formula; functional; volume [Å³ per atom]; experiment
antifluorite K2Te; PBEsol+D3(BJ); 41.1; volume 45.15 Å³/atom (diffraction)